First-principles data

Compound  Space group  Case  Theory  Remark  Result  observed
K5 P1 S1  P4/mmm  -  PBEsol  doubtful: two programs disagree under PBEsol  direction-averaged hole mass mh (harmonic mean) 0.977 m₀  -
Cl6 Cs2 Li1 Tl1  Fm-3m  -  HSEsol+SOC  -  calculated band gap Eg 2.7 eV  -
titanium trialuminide (TiAl3)  Pmmm  in the NiAl3 lattice  HSE06  -  DOS within ~0.2 eV of EF 0.375 states/eV per atom; average band velocity magnitude at EF 4.371 10⁵ m/s  -
HfS2  R-3m  at 1 GPa  HSE06+D3  -  calculated smallest direct gap 2.918 eV  -
CuZrP2  P4/nmm  -  MACE-MPA-0 (machine-learned potential)  -  K0 141 GPa  -
Mg1 Rh5  R32  pressure: 3 GPa  PBEsol  -  DOS within ~0.2 eV of EF 1.397 states/eV per atom  -
Ca1 Mn2 O8  P-3m1  -  vdW-DF2  -  softest optical mode frequency at q = 0 (negative if unstable) 22.15 1/cm  -
silica (SiO2)  C2  uniaxial [100] strain of -0.75%  PBE0  -  calculated band gap Eg 8.3 eV  unstrained SiO2 (α-quartz, P3121): band gap 8.9 eV
Ga1 Pt1 Ta1  F-43m  -  r²SCAN  -  softest optical mode frequency at q = 0 (negative if unstable) 173.0 1/cm; κl,avg (300 K) 30.11 W/mK; κl,avg (300 K, no isotope scattering) 30.65 W/mK  -
ordered Mg0.5Zn0.5O  P63mc  pressure: 6 GPa  TPSSh  -  calculated band gap Eg 2.8 eV  Mg0.5Zn0.5O (alloy, P63mc): band gap 4.5 eV (film)
Si5 Sn1  I-4m2  -  PBEsol  -  arithmetic mean of the Voigt and Reuss shear moduli 51.18 GPa; Young's modulus E in the Hill approximation 127.0 GPa; elastic constant C11 158.3 GPa; elastic constant C12 30.94 GPa; elastic constant C13 55.54 GPa  -
Ca1 Cl2 I2 Rb2  I4/mmm  pressure: 6 GPa  r2SCAN+D4  -  calculated smallest direct gap 4.449 eV  -
Ca1 H2 S2  P-3m1  -  mBEEF  -  calculated band gap Eg 4.1 eV  -
Ba1 Bi1 Cu1 Te3  P21/m  -  PET-OMat-S (machine-learned potential)  -  arithmetic mean of the Voigt and Reuss shear moduli 15.16 GPa; Young's modulus E in the Hill approximation 38.53 GPa; Poisson's ratio νH in the Hill approximation 0.271; longitudinal acoustic velocity (polycrystalline average) 2.757 km s⁻¹; speed of sound (shear waves, polycrystal) 1.547 km s⁻¹; elastic-constant Debye temperature TD 157.2 K  -
Br2 Cl4 Rb2 Ti1  I4/mmm  under biaxial strain of +2.4% in the (001) plane  SCAN0  -  calculated smallest direct gap 4.039 eV  -
Mg2CdZnSe4  I-42m  -  HSE06  -  calculated band gap Eg 2.6 eV  -